Sc8S4AsSe7 (space group C2), two dopants in close proximity
functional: HSE06
calculated widest band gap in the vicinity of the Fermi level: 1.311 eV
calculated E_gap (HOMO-LUMO): 1.311 eV

CsRbK2Cl4 (space group P2/m), neutral Rb vacancy, 32-atom cell
functional: DD-RSH-CAM
remark: doubtful: the run may have ended in a false, metastable or unconverged electronic or spin state
calculated widest band gap in the vicinity of the Fermi level: 7.165 eV
calculated E_gap (HOMO-LUMO): 0.000 eV

LuScO2 (space group R-3m), S substituting for O (SO), 12.5% S substitution
functional: r2SCAN+D3(BJ)-ATM
calculated widest band gap in the vicinity of the Fermi level: 0.274 eV

GaBP2 (space group P-4m2), Si substituting for B, 25% Si
functional: LDA
calculated widest band gap in the vicinity of the Fermi level: 0.512 eV
calculated E_gap (HOMO-LUMO): 0.000 eV

triclinic niobium trisulfide
functional: optB88-vdW
calculated widest band gap in the vicinity of the Fermi level: 0.300 eV
calculated E_gap (HOMO-LUMO): 0.300 eV
lab value: band gap 1.0 eV (photoconduction edge)

PbSn2ZnS4 (space group P1)
functional: PBEsol+D3(BJ)
calculated widest band gap in the vicinity of the Fermi level: 1.024 eV
calculated E_gap (HOMO-LUMO): 1.024 eV

BaNb2O6 (space group Pbam), Pb substituting for Nb, 1 in 8
functional: HSE06
calculated widest band gap in the vicinity of the Fermi level: 3.958 eV
lab value: undoped BaNb2O6 (C2221): band gap 3.77 eV (powder, diffuse reflectance)

Ge2As2Te5 (space group P-3m1)
functional: HSE06
calculated widest band gap in the vicinity of the Fermi level: 0.534 eV
calculated E_gap (HOMO-LUMO): 0.534 eV

RbGeBr2I (space group P21/m)
functional: MVS
calculated widest band gap in the vicinity of the Fermi level: 3.214 eV
calculated E_gap (HOMO-LUMO): 3.214 eV

ZrPd2O6 (space group P-31m)
functional: r²SCAN
calculated widest band gap in the vicinity of the Fermi level: 1.531 eV
calculated E_gap (HOMO-LUMO): 1.531 eV

BiSb3Se6 (space group P2_1/m)
functional: OFR2
calculated widest band gap in the vicinity of the Fermi level: 0.452 eV
calculated E_gap (HOMO-LUMO): 0.452 eV

Sb2SeTe2 (space group P-1)
functional: HSE06+D3(BJ)
calculated widest band gap in the vicinity of the Fermi level: 0.340 eV
calculated E_gap (HOMO-LUMO): 0.340 eV
lab value: Sb2SeTe2 (R-3m): band gap 0.34 eV (296 K, optical transmission)

BaCu2O2 (space group I4_1/amd), Sr substituting for Ba (SrBa), 1 of 6 replaced
functional: r2SCAN0
calculated widest band gap in the vicinity of the Fermi level: 3.602 eV
calculated E_gap (HOMO-LUMO): 3.602 eV

BaSr2S3 (space group P-3m1), neutral Sr vacancy, 24-atom cell
functional: HSE06
calculated widest band gap in the vicinity of the Fermi level: 3.015 eV
calculated E_gap (HOMO-LUMO): 0.000 eV
net spin magnetic moment per cell: 2 Bohr magnetons
largest on-site spin moment: 0.311 Bohr magnetons

AlB2P2As (space group P21), neutral P vacancy (next to 4 B), 48-atom cell
functional: HSE06
calculated widest band gap in the vicinity of the Fermi level: 0.237 eV
calculated E_gap (HOMO-LUMO): 0.237 eV
net spin magnetic moment per cell: 1 Bohr magnetons
largest on-site spin moment: 0.320 Bohr magnetons

SrB2MnO6 (space group R-3), neutral Sr-site vacancy (VSr), supercell size: 40 atoms
functional: GGA-PBEsol
calculated widest band gap in the vicinity of the Fermi level: 1.246 eV
calculated E_gap (HOMO-LUMO): 0.000 eV

ordered Sn0.5Ge2.5N4 (space group I-4), neutral antisite Sn on the Ge sublattice (SnGe) (site 2 of 2), supercell size: 28 atoms
functional: LDA
calculated widest band gap in the vicinity of the Fermi level: 1.343 eV
calculated E_gap (HOMO-LUMO): 1.343 eV

2H-WS2 (space group P63/mmc)
functional: vdW-DF3-opt1
calculated widest band gap in the vicinity of the Fermi level: 0.931 eV
calculated E_gap (HOMO-LUMO): 0.931 eV
lab value: band gap 1.4 eV (2H, bulk, indirect)

cadmium bromide, 2D slab
functional: HSE12s
calculated widest band gap in the vicinity of the Fermi level: 4.685 eV
calculated E_gap (HOMO-LUMO): 4.685 eV

aluminum monoxycarbide (space group P-4m2), Ge substituting for C (GeC), 1 of 8 replaced
functional: revM06
calculated widest band gap in the vicinity of the Fermi level: 2.600 eV
calculated E_gap (HOMO-LUMO): 2.600 eV

RaFAt (space group P4/nmm), Cl substituting for F (ClF), 1 of 8 replaced
functional: HSE06
calculated widest band gap in the vicinity of the Fermi level: 3.942 eV
calculated E_gap (HOMO-LUMO): 3.942 eV

InAlPSb (space group Pmc21), Sn substituting for Sb, 1 in 8
functional: r²SCAN
calculated widest band gap in the vicinity of the Fermi level: 0.257 eV
calculated E_gap (HOMO-LUMO): 0.000 eV

cinnabar (mercury sulfide), W substituting for Hg (WHg), 1 of 12 replaced
functional: rVV10
calculated widest band gap in the vicinity of the Fermi level: 0.289 eV
calculated E_gap (HOMO-LUMO): 0.000 eV
lab value: undoped HgS (α (cinnabar, hexagonal), P3121): band gap 2.0 eV

ordered Sc0.5Ga0.5N (space group C2/m), neutral Ga-site vacancy (VGa), supercell size: 32 atoms
functional: LDA
calculated widest band gap in the vicinity of the Fermi level: 1.341 eV
calculated E_gap (HOMO-LUMO): 0.000 eV

β-silver aluminate, Cu substituting for Ag (CuAg), 1 of 8 replaced
functional: HSE06
calculated widest band gap in the vicinity of the Fermi level: 1.757 eV
calculated E_gap (HOMO-LUMO): 1.757 eV
lab value: undoped AgAlO2 (Pna21): band gap 2.95 eV (powder)

rhombohedral Ba2BiTaO6, Hf substituting for Ba (HfBa), 1 of 8 replaced
functional: B3LYP
calculated widest band gap in the vicinity of the Fermi level: 2.583 eV
calculated E_gap (HOMO-LUMO): 2.113 eV
lab value: Ba2BiTaO6 (R-3): band gap 3.2 eV (film, 40 nm, optical absorption)

ScAg2ZnF7 (space group Imm2)
functional: DD-r2SCANH
calculated widest band gap in the vicinity of the Fermi level: 6.473 eV
calculated E_gap (HOMO-LUMO): 6.473 eV

magnesium metasilicate post-perovskite (space group Cmcm), Ni substituting for Mg (NiMg), 1 of 10 replaced
functional: HSE06
calculated widest band gap in the vicinity of the Fermi level: 5.200 eV
calculated E_gap (HOMO-LUMO): 5.200 eV
net spin magnetic moment per cell: 2 Bohr magnetons
largest on-site spin moment: 1.698 Bohr magnetons
lab value: undoped MgSiO3 (enstatite, Pbca): band gap 8.8 eV (300 K, normal-incidence specular reflectance)

HfSn3O8 (space group P2), N substituting for O (site 4 of 4), 1 in 16
functional: r²SCAN
calculated widest band gap in the vicinity of the Fermi level: 2.072 eV
calculated E_gap (HOMO-LUMO): 2.072 eV

TiGeO4 (space group Pmc2_1)
functional: GGA-PBEsol
calculated widest band gap in the vicinity of the Fermi level: 2.746 eV
calculated E_gap (HOMO-LUMO): 2.746 eV

2H-ScCuO2, Na substituting for Cu (NaCu), 1 of 8 replaced
functional: HSE06
calculated widest band gap in the vicinity of the Fermi level: 3.621 eV
calculated E_gap (HOMO-LUMO): 3.621 eV
lab value: undoped ScCuO2 (phase not stated): optical gap 3.3 eV

BaLa2S4 (space group I-42d), Sr substituting for Ba (SrBa), 1 of 4 replaced
functional: GGA-PBEsol
calculated widest band gap in the vicinity of the Fermi level: 1.980 eV
calculated E_gap (HOMO-LUMO): 1.980 eV